* RuCuAl4 (I422): PET-OMat-S (machine-learned potential) cell volume per atom 15.7 A^3/atom
* chalcopyrite CdGeAs2 (I-42d), (110) surface, 12.6 Å film: GGA-PBEsol calculated band gap 0.58 eV [measured: bulk CdGeAs2 (I-42d): band gap = 0.57 eV]
* SnPb2HgSeTe3 (Pm): HSEsol (remark: doubtful: it includes the strain energy of another functional's geometry) energy of mixing ΔE_mix (reference states: Pb3HgSeTe3 and Sn3HgSeTe3, both in space group Amm2) 3.292 meV/atom
* TaW2 (10-10) surface (P-3m1), 3.9-Å-thick slab: revPBE work function φ 4.24 eV
* CsPbBr2Cl (P4/mmm): MACE-MPA-0 (machine-learned potential) shear modulus (VRH average) 8.49 GPa, E_VRH 22.41 GPa, frequency of the highest optical mode at Γ in the computed cell 104.4 cm^-1, Hill-averaged Poisson ratio 0.321, isotropic aggregate V_P 2.743 km s⁻¹, polycrystalline transverse sound velocity 1.410 km s⁻¹
* niobium monophosphide (I41md): GGA-PBE (remark: doubtful: it includes the strain energy of another functional's geometry) E_f -1.04 eV/atom
* MnCoFe5Ni (P4/mmm): revPBE density of states within about 0.4 eV of the Fermi energy 1.122 states/eV per atom, spin polarization ratio near the Fermi energy -8.66 %, highest spin moment of any atom 2.626 μ_B
* Ca3SiO (Imma): GGA-PBE calculated energy gap between occupied and unoccupied states 0.145 eV